First-principles data

| Compound | Symmetry | Case | Method | Volume [Å³ per atom] | measured |
|---|---|---|---|---|---|
| cesium tetrabromozincate (Cs<sub>2</sub>ZnBr<sub>4</sub>) | Pnma, no. 62 | uniaxial strain ε = +1% along [010] | DFT-PBE | 41 | unstrained Cs2ZnBr4 (Pnma): volume = 38.24 Å³/atom (diffraction) |
| Nb<sub>2</sub>FeNaO<sub>6</sub> | P4/mmm, no. 123 | at p = 2.5 GPa | DFT-PBE | 12 | - |
| lithium monosilicide (LiSi) | Immm, no. 71 | - | AM05 | 19 | LiSi (I41/a): volume = 15.70 Å³/atom (293 K, diffraction) |
| chalcopyrite CuGaSe2 | I-42d | +0.8% biaxial strain in the (001) plane | SevenNet-0 (machine-learned potential) | 23 | unstrained CuGaSe2 (I-42d): volume = 21.76 Å³/atom (293 K, diffraction) |
| ScB<sub>3</sub>N<sub>4</sub> | C2/m, no. 12 | - | rev-vdW-DF2 | 10 | - |
| Ge5SiC2 | R3m | -1% biaxial strain in the (0001) plane | PET-MAD-S 1.6 (machine-learned potential) | 16 | - |
| ordered Cd<sub>0.25</sub>Zn<sub>0.75</sub>Te | P3m1, no. 156 | - | DFT-PBE | 31 | - |
| Al<sub>9</sub>Ir<sub>2</sub> | P2<sub>1</sub>/c, no. 14 | - | DFT-PBE | 16 | volume = 16.23 Å³/atom (diffraction) |
| ordered SnZr<sub>0.5</sub>Ti<sub>0.5</sub>O<sub>3</sub> | P4mm, no. 99 | - | DFT-PBEsol | 13 | - |
| SnSiGe2 | P3m1 | - | GFN1-xTB (tight binding) | 25 | - |
| platinum digermanide (PtGe<sub>2</sub>) | Pnnm, no. 58 | - | DFT-PBEsol | 18 | volume = 17.39 Å³/atom (diffraction) |
| ordered CdSnS<sub>1.5</sub>Se<sub>0.5</sub> | Cm, no. 8 | at p = 6 GPa | MACE-MPA-0 (machine-learned potential) | 22 | - |
| niobium disulphide (NbS<sub>2</sub>) | P6<sub>3</sub>mc, no. 186 | - | PBE+D3(BJ) | 19 | - |
| SnMn<sub>3</sub> | P6<sub>3</sub>/mmc, no. 194 | spin-polarized, FM | DFT-PBE | 14 | - |
| Al<sub>2</sub>NiRu | P4/mmm, no. 123 | - | DFT-PBE | 13 | - |
| ReWS<sub>2</sub>Se<sub>2</sub> | P-6m2, no. 187 | - | rev-vdW-DF2 | 19 | - |